Simulation summary

- calcium silver antimonide CaAgSb [P6₃mc]: LAK hole mass (harmonic mean over directions) 0.206 m_e; vs experiment: CaAgSb (Pnma): hole mass 0.5 m_e (polycrystal, 323 K, Seebeck and Hall data)